Benchmark for defect chalcopyrite CdGa2Se4 (I-4)

Static dielectric constant
- calculated, r2SCAN and r2SCAN+rVV10: 9.8
- calculated, r2SCAN+rVV10: 9.8
- calculated, DFT-r2SCAN: 9.839
- calculated, DFT-PBE: 11.07
- calculated, DFT-PBEsol: 10.96
- expt.: 8.2 (along c)
- expt.: 9.7 (in the basal plane)

Electronic dielectric constant
- calculated, r2SCAN and r2SCAN+rVV10: 6.62
- calculated, DFT-PBEsol: 7.791
- calculated, r2SCAN+rVV10 with independent particles and r2SCAN+rVV10's gap: 7.1
- calculated, DFT-r2SCAN: 6.62
- calculated, r2SCAN+rVV10 shifted to the HSE06 gap: 6.59
- calculated, DFT-HSE06: 6.36
- calculated, DFT-PBE: 7.441
- calculated, r2SCAN+rVV10 and r2SCAN: 6.62
- calculated, r2SCAN, on the structure from HSEsol: 6.6
- expt.: 6.7 (in the basal plane)
- expt.: 6.2 (along c)

Highest zone-center phonon (calculated without LO-TO splitting)
- calculated, DFT-PBE: 238.9 cm⁻¹
- calculated, DFT-PBEsol: 253.4 cm⁻¹
- calculated, PET-OMAD-S (machine-learned potential): 249 cm⁻¹
- calculated, r2SCAN+rVV10: 259 cm⁻¹
- calculated, DFT-r2SCAN: 252.2 cm⁻¹
- calculated, PET-OMat-S (machine-learned potential): 238.1 cm⁻¹
- expt.: 257 cm⁻¹ (single crystal, room-temperature Raman)

Density
- calculated, r2SCAN+D4: 5.26 g/cm³
- calculated, HSE06+D3: 5.45 g/cm³
- calculated, DFT-PBEsol: 5.33 g/cm³
- calculated, optB86b-vdW: 5.22 g/cm³
- calculated, HSEsol: 5.34 g/cm³
- calculated, DFT-PBE: 4.988 g/cm³
- calculated, DFT-HSE06: 5.11 g/cm³
- calculated, DFT-r2SCAN: 5.16 g/cm³
- calculated, r2SCANh: 5.18 g/cm³
- calculated, r2SCAN+rVV10: 5.28 g/cm³
- expt.: 5.32 g/cm³ (defect chalcopyrite)

Lattice constant c
- calculated, DFT-PBEsol: 10.78 Å
- calculated, DFT-r2SCAN: 10.81 Å
- calculated, DFT-PBE: 10.98 Å
- expt.: 10.73 Å (defect chalcopyrite, 298 K)

Lattice constant a
- calculated, DFT-r2SCAN: 5.814 Å
- calculated, DFT-PBE: 5.869 Å
- calculated, DFT-PBEsol: 5.728 Å
- expt.: 5.743 Å (defect chalcopyrite, 298 K)